Calculated properties

1. Ti₃Ge (No. 223): PET-OMat-S (machine-learned potential) K_0 115 GPa
2. ScIn₃O₆ (No. 148): DFT-PBEsol K_0 161 GPa
3. GaPd₈Mn₂ (No. 12): PET-OMat-S (machine-learned potential) (remark: not the ground state) K_0 140 GPa
4. BaLi₂SiO₄ (No. 121), in the Li₂BaGeO₄ lattice: DFT-PBEsol K_0 71 GPa
5. MnCrMo₂ (No. 225): SOGGA11 K_0 234 GPa
6. CaUSi4 (C2/c): SevenNet-0 (machine-learned potential) K_0 80 GPa
7. GaZn₃Y₃La (No. 166), R3̄m-ordered, unlike-pair fraction 50%: DFT-PBEsol K_0 63 GPa
8. Ga₂CaS₄ (No. 97): MACE-MPA-0 (machine-learned potential) K_0 40 GPa
9. YCu (Cmcm): DFT-HSE06 K_0 65 GPa [experiment: YCu (Pm-3m): bulk modulus = 70.5 GPa (single crystal, from single-crystal elastic constants)]
10. BaKAs (No. 189): N12 K_0 24 GPa
11. InRhFeHf (No. 216), in the HfFeRhAl lattice: MACE-MPA-0 (machine-learned potential) K_0 291 GPa
12. SnPbO₃ (No. 148): DFT-r2SCAN K_0 36 GPa